DFT results

- BiSbSTe₂ in R3m: PBE+D3(BJ) volume 29.5 Å³ per atom
- Al2O3 in R3m, Zn substituting for Al (6-fold site), 1 in 14: GGA-PBEsol net spin moment of the cell 0.926 μB, largest spin moment on one atom 0.102 μB
- HfSSe in P3m1, sheet, 3L: GGA-PBE computed smallest direct gap 1.554 eV
- Au₂Bi in Fd3̄m: r²SCAN lattice constant a 8.030 Å [measured: a = 7.942 Å (C15 (MgCu2 type))]
- SnGe₂O₆ in C2/c, (001) surface, 5.3 Å thick: SevenNet-0 (machine-learned potential) surface energy 1.09 J/m²
- GeBiSb₃Te₇ in P3m1, Sb_Te⁰ (site 4 of 7), 36-atom supercell, referenced to the pure elements: LDA defect formation energy 0.76 eV
- Zr₂Ti₂S₅Se₃, sheet: GGA-PBEsol mean distance to the nearest neighbour 2.472 Å, height between the outermost atoms 3.205 Å, lattice constant a 6.130 Å, lattice constant b 7.053 Å, mean distance from Ti to its 6 nearest neighbours 2.473 Å
- Na₂LiN₃C₃O₃ in Cm: GGA-PBE hole mass (harmonic mean over directions) 2.561 m_e, highest zone-centre vibration of the computed cell 2245 cm⁻¹
- NiPS₃ in C2/m, sheet, 1 ML: r2SCAN+rVV10 (remark: not the ground state) ionization potential 5.66 eV [measured: NiPS3 (C2/m): ionisation energy = 6.2 eV (UV photoelectron spectroscopy)]
- In3GaP4 in P1, Ti substituting for In (site 3 of 3), 1 in 12: GGA-PBEsol (remark: doubtful: the moment doesn't fit the electron count, so bands are partly filled on this k-mesh) net spin moment of the cell 0.833 μB, largest spin moment on one atom 0.519 μB
- Li₂HfWO₆ in R3, Pb_Li (3-fold site), on 1 of 8 sublattice sites: GGA-PBE lattice constant a 5.359 Å, lattice constant c 13.90 Å, mean distance from the doped site to its 3 nearest neighbours 2.367 Å, change in volume per atom 5.595 %
- TiH₂, (111) film, about 10 Å thick, with chlorine in place of the outermost hydrogen: GGA-PBEsol work function 3.87 eV
- Bi₄S₃Te₃ in Cm, Se_S (site 1 of 3), on 1 of 9 sublattice sites: PBE+D3(BJ) lattice constant a 7.264 Å, lattice constant b 4.196 Å, lattice constant c 19.47 Å, mean distance from the doped site to its 6 nearest neighbours 3.046 Å, change in volume per atom 0.620 %
- CuCrAsBr in R3m, (11-20) surface, 5.6 Å film: GGA-PBE net moment 0.92 μB per atom
- Na₄TeO₅ in P1̄: rSCAN computed band gap 2.46 eV
- BaPbZr2O6 in Amm2, neutral O vacancy (site 3 of 4), 30-atom cell, from the pure elements: MACE-MPA-0 (machine-learned potential) defect formation energy 5.12 eV